First-principles data

Task: estimate the r2SCAN result for BaCdSb2 [I4/mmm].
Answer: calculated density 6.31 g/cm³, formation energy ΔE_cp relative to the most competing phases 17 meV per atom, E_coh per atom 2.81 eV per atom and N(E_F) 0.16 per eV per atom
Experimentally, BaCdSb2 (I4/mmm) has a density of 6.56 g/cm³ (SrZnBi2 type, single crystal, X-ray density, X-ray diffraction).

Task: estimate the r2SCAN result for BaZnO2 [I-42d].
Answer: calculated density 6.19 g/cm³, formation energy ΔE_cp relative to the most competing phases 92 meV per atom and E_coh per atom 4.47 eV per atom

Q: What does r²SCAN+rVV10 give for NaCdAs [P4/nmm]?
A: The m*_DOS,e is 0.06 m_e, the electron effective mass in the lightest direction is 0.05 m_e, the maximum directional electron effective mass is 0.10 m_e, the CB to CB+1 separation ΔE at the CBM k-point is 1.29 eV, the DOS effective mass m_d* for holes is 1.60 m_e and the minimum eigenvalue of the hole effective-mass tensor is 0.28 m_e.

Task: estimate the r2SCAN result for Tl6ZrSi2F18 [P-31m].
Answer: atomic volume 15.9 Å³/atom

Task: estimate the r2SCAN result for LiSb [P4/mmm].
Answer: atomic volume 21.6 Å³/atom

Q: What does r²SCAN+rVV10 give for Na2Li2Cu4S5 [R-3m]?
A: The atomic volume is 16.2 Å³/atom.

Task: estimate the r2SCAN result for Cs3Sn2Br9 [P3m1].
Answer: magnetization M 0.00 Bohr magnetons per atom

Q: What does HSE06+D3 give for SnSb2Se5 [C2/m]?
A: The enthalpy of formation is -0.33 eV per atom.

Task: estimate the r2SCAN result for YBi2O4Cl [P4/mmm].
Answer: calculated density 7.52 g/cm³, formation energy ΔE_cp relative to the most competing phases -78 meV per atom and E_coh per atom 4.90 eV per atom

Q: What does r2SCAN give for Bi2InGaO6 [R3]?
A: The magnetization M is 0.00 Bohr magnetons per atom.

Q: What does r2SCAN give for CsAu [Fm-3m]?
A: The m_e* is 0.39 m_e.

Q: What does r²SCAN+rVV10 give for LiBiCl4 [P-1]?
A: The calculated smallest direct band-gap energy E_g,dir is 3.98 eV.

Q: What does r2SCAN give for Pt2CuGa [I4/mmm]?
A: The atomic volume is 13.9 Å³/atom.

Task: estimate the r²SCAN+rVV10 result for CaIn2P2 [P63/mmc].
Answer: m*_DOS,e 0.61 m_e, electron effective mass in the lightest direction 0.24 m_e, maximum directional electron effective mass 0.35 m_e, CB to CB+1 separation ΔE at the CBM k-point 0.27 eV, DOS effective mass m_d* for holes 0.39 m_e and minimum eigenvalue of the hole effective-mass tensor 0.09 m_e

Q: What does r2SCAN give for ZrCu2Cd [Fm-3m]?
A: The ω_log (r2SCAN) is 13.0 meV, the λ⟨ω²⟩ (r2SCAN) is 60 meV² and the μ₀H_c(0 K) is 0 mT.

Q: What does HSE06 give for RbSrAs [F-43m]?
A: The calculated smallest direct band-gap energy E_g,dir is 1.97 eV, the calculated density is 3.53 g/cm³ and the formation energy ΔE_cp relative to the most competing phases is 153 meV per atom.

Q: What does r²SCAN+rVV10 give for LaNiBH [P4/nmm]?
A: The calculated density is 6.40 g/cm³, the formation energy ΔE_cp relative to the most competing phases is 83 meV per atom, the E_coh per atom is 4.95 eV per atom and the N(E_F) is 0.60 per eV per atom.

Task: estimate the a learned potential, quasi-harmonic to first order, on a structure that the potential relaxed and DFT didn't result for NiCu3P2 [Pn-3m].
Answer: coefficient of linear thermal expansion parallel to c at 300 K (machine learning force field) 14.7 ×10⁻⁶ K⁻¹

Q: What does DD-RSH-CAM with spin-orbit coupling give for TlRa2NbO6 [Fm-3m]?
A: The calculated excess of the smallest direct bandgap over the fundamental bandgap at the DD-RSH-CAM level is 0.30 eV.

Q: What does r²SCAN+rVV10 give for Cu4HfS4 [I-42m] (remark: without LO-TO splitting)?
A: The highest-frequency Γ mode without LO–TO splitting is 426 cm⁻¹.

Task: estimate the r2SCAN result for Cs3Na2TaO5 [P-1].
Answer: atomic volume 19.2 Å³/atom

Q: What does PBEsol, from the optical spectrum give for BaPt [P63/mmc] (wavelength: 1064, thickness: 10)?
A: The plasma frequency of the conduction electrons is 2.36 eV.

Task: estimate the PBEsol result for YZrN2 [I41/amd].
Answer: electron-phonon-coupling-weighted log-average phonon energy 33.6 meV, λ_L (clean limit) 40 nm, superconducting coherence length in the clean limit 207 nm, spread of SC gap Δ(k) over the FS 35 % and product λ⟨ω²⟩ of EPC constant and mean square phonon frequency 887 meV²

Q: What does r2SCAN give for MnOs [Pm-3m]?
A: The magnetization M is 1.51 Bohr magnetons per atom.

Q: What does r2SCAN give for NbPO5 [P1] (no spin)?
A: The atomic volume is 14.2 Å³/atom.
In experiments on NbPO5 (P4/n), the volume is 11.97 Å³/atom (298 K, diffraction).

Q: What does DD-r²SCANH with spin-orbit coupling give for Cs2GeSe4 [C2/m]?
A: The calculated band gap is 3.34 eV.

Task: estimate the HSE06 result for MgWO4 [C2/m].
Answer: calculated smallest direct band-gap energy E_g,dir 4.54 eV
When MgWO4 (wolframite, P2/c) is measured, the band gap is 4.06 eV (direct, optical absorption).

Q: What does r2SCAN give for Ac2MgThO6 [P21/c]?
A: The magnetization M is 0.00 Bohr magnetons per atom.

Task: estimate the r2SCAN result for K2RhGaH6 [Fm-3m].
Answer: m_e* 0.30 m_e

Q: What does r2SCAN give for CuZn2InO4 [P-3m1]?
A: The enthalpy of formation is -1.49 eV per atom.

Q: What does PBE give for ordered Mg0.6Hg0.4 [P4/mbm]?
A: The enthalpy of formation is -0.20 eV per atom.

Q: What does r²SCAN+rVV10 give for SmTeF [P4/nmm]?
A: The B_0 is 81 GPa.